Calculated properties

Q: What does DFT (PBEsol) give for HfO9Pb3SnZr (space group Pm) (+1% uniaxial strain along [100])?
A: The V/N is 14.2 Å³/atom.

Q: What does DFT (PBEsol) give for O5SnW (space group Pm)?
A: The unit cell dimension a is 3.789 Å, the b is 3.766 Å, the unit-cell parameter c is 6.723 Å, the mass per unit volume is 6.686 g cm⁻³, the average nearest-neighbour interatomic distance is 1.891 Å and the ∠(a, c) of the conventional cell is 97.97 °.

Task: estimate the PBE+D3(BJ) result for δ-gallium selenide (space group P63mc) (-1.2% biaxial strain in the (0001) plane).
Answer: V/N 24.1 Å³/atom
As measured, unstrained GaSe (P63mc) has a volume of 24.41 Å³/atom (diffraction).

Q: What does DFT (PBEsol) give for Ge2Sc2Se5 (space group P-3m1)?
A: The harmonic mean of the directional hole effective masses is 0.629 m_e.

Task: estimate the DFT (PBEsol) result for Zn4SnSiO8 (space group I-4) (on the lattice of Zn4GeSiO8).
Answer: average nearest-neighbour interatomic distance 1.828 Å and average nearest-neighbor distance at the 4-coordinate Sn site 1.935 Å

Q: What does DFT (PBEsol) give for MoSi4Ti (space group Amm2)?
A: The V/N is 13.8 Å³/atom.

Q: What does MACE-MPA-0 (machine-learned potential) give for pyrophanite (TiMnO3) (space group R-3) (remark: not the ground state)?
A: The V/N is 11.4 Å³/atom.
In experiments on it, the volume is 10.89 Å³/atom (diffraction).

Q: What does optB88-vdW give for HfN3Zr2 (space group Immm)?
A: The N(E) within ~0.2 eV of E_F is 0.319 states/eV per atom.

Task: estimate the vdW-DF-C09 result for Ag2CdMg (space group Fm-3m).
Answer: V/N 18.0 Å³/atom
Experimentally, it has a volume of 18.29 Å³/atom (diffraction).

Task: estimate the DFT (PBEsol) result for O6Pb2TiZr (space group P4/mcc).
Answer: V/N 13.0 Å³/atom

Q: What does DFT (PBE) give for La5YO9 (space group P3m1) (+1.2% biaxial strain in the (0001) plane)?
A: The strain along the (0001) plane normal is -1.443 %.

Q: What does DFT (PBE) give for Ge2SiSn (space group P3m1) (-0.8% biaxial strain in the (0001) plane)?
A: The unit cell dimension a is 4.148 Å, the unit-cell parameter c is 20.56 Å, the mass per unit volume is 4.750 g cm⁻³, the average nearest-neighbour interatomic distance is 2.497 Å, the shortest Sn–X distance (X in the first shell) is 2.600 Å and the longest Sn bond length in the first coordination shell is 2.682 Å.